compound, symmetry, experiment, theory, result
TaWN₂, Imm2, -, WC, density of states within about 0.2 eV of the Fermi level 0.347 states/eV per atom; mean Fermi velocity 5.472 10⁵ m/s
iridium (Ir), -, "Ir (Fm-3m): product of resistivity and mean free path 3.8 10⁻¹⁶ Ω m² (film, 295 K, by Fuchs' model, Fuchs-Sondheimer fit of resistivity against thickness)", RPBE, "density of states within about 0.2 eV of the Fermi level 0.990 states/eV per atom; mean Fermi velocity 7.414 10⁵ m/s; Drude plasma energy (mean over directions) 10.29 eV; resistivity times mean free path, ρλ (mean over directions) 3.765 10⁻¹⁶ Ω m²"